{"formula": "tetragonal In4As2PSb", "sg": "I-4, no. 82", "xc": "PET-OMAD-S+D3(BJ) (machine-learned potential)", "elastic stiffness c44 [GPa]": 33.23, "Poisson's ratio (Voigt–Reuss–Hill average)": 0.311, "Vickers hardness (empirical model) [GPa]": 3.706, "longitudinal sound speed in the polycrystalline material [km s⁻¹]": 3.981, "transverse elastic wave velocity in the polycrystal [km s⁻¹]": 2.086, "θD from the mean sound velocity [K]": 228.6}
{"formula": "hexagonal NaYO2", "sg": "P63/mmc, no. 194", "case": "+2% [11-20] uniaxial strain, lateral dimensions fixed", "xc": "PBEsol", "remark": "without LO-TO splitting", "highest optical phonon frequency at Γ [cm^-1]": 508}
{"formula": "Al5As4Sb", "sg": "R3m", "xc": "HSE06", "average electron effective mass [m0]": 0.32}
{"formula": "La5Ag", "sg": "P4/mmm", "case": "+2% biaxial strain in the (110) plane", "xc": "HSE12s", "density of states within about 0.2 eV of the Fermi energy [states/eV per atom]": 1.433, "energy difference ΔE with respect to the unstrained lattice [meV/atom]": 3.524, "mean in-plane stress (negative in compression) [GPa]": 0.773}
{"formula": "hexagonal RuNi2Cu", "sg": "P-6m2, no. 187", "case": "ε_biax = +1% in the (11-20) plane, all other strains zero", "xc": "PBEsol", "density of states within about 0.2 eV of the Fermi energy [states/eV per atom]": 1.104, "average band velocity magnitude at EF [10⁵ m/s]": 3.131, "energy difference ΔE with respect to the unstrained lattice [meV/atom]": 3.796, "mean in-plane stress (negative in compression) [GPa]": 5.031}
{"formula": "monoclinic PbCd3Se4", "sg": "Cm, no. 8", "xc": "PBEsol", "εs": 16.4}
{"formula": "tetragonal Cs2MgI2Br2", "sg": "I4/mmm, no. 139", "xc": "PET-OMAD-S (machine-learned potential)", "elastic stiffness c44 [GPa]": 1.54, "highest Gamma-point phonon wavenumber of the calculated cell [cm^-1]": 197.7, "alloy formation enthalpy from the I4/mmm parent compounds Cs2MgBr4 and Cs2MgI4 [meV/atom]": -19.77, "Poisson's ratio (Voigt–Reuss–Hill average)": 0.338}
{"formula": "tetragonal ZnSc3Ru2", "sg": "P4/mmm, no. 123", "xc": "PBEsol", "K0 [GPa]": 118}
{"formula": "trigonal HfV3Ga2N2", "sg": "P3m1, no. 156", "xc": "optPBE-vdW", "density of states within about 0.2 eV of the Fermi energy [states/eV per atom]": 0.727}
{"formula": "tetragonal YRhCoP2", "sg": "I-4m2, no. 119", "case": "in the unit cell of CaRhCoP2", "xc": "HSE06", "net magnetic moment μ [μ_B/atom]": 0.34}
{"formula": "FeSi-type RuSi", "sg": "P213", "case": "-1% uniaxial strain along [110]", "xc": "r2SCAN", "cell volume per atom [A^3/atom]": 13.0}
{"formula": "orthorhombic Cd2Be2S3Se", "sg": "Amm2, no. 38", "xc": "PBEsol", "remark": "without LO-TO splitting", "highest optical phonon frequency at Γ [cm^-1]": 531}
{"formula": "BNbO4", "sg": "I-4", "xc": "r2SCAN", "softest optical mode frequency at q = 0 (negative if unstable) [cm^-1]": -31.48}
{"formula": "CoB", "sg": "P63/mmc", "xc": "PBEsol", "elastic stiffness c13 [GPa]": 236.5, "elastic stiffness c33 [GPa]": 409.8, "elastic stiffness c44 [GPa]": 192.7, "Poisson's ratio (Voigt–Reuss–Hill average)": 0.293, "longitudinal sound speed in the polycrystalline material [km s⁻¹]": 8.262, "transverse elastic wave velocity in the polycrystal [km s⁻¹]": 4.469}
{"formula": "monoclinic Ba2Bi2O2Se3", "sg": "C2/m, no. 12", "xc": "MACE-MPA-0 (machine-learned potential)", "cell volume per atom [A^3/atom]": 27.7, "observed": "Ba2Bi2O2Se3 (P21/c): volume = 26.45 Å³/atom (295 K, diffraction)"}
{"formula": "Na2TlBiI6", "sg": "R3", "xc": "PBEsol+D3(BJ)", "remark": "doubtful: it includes the strain energy of another functional's geometry", "formation energy per atom [eV per atom]": -1.10}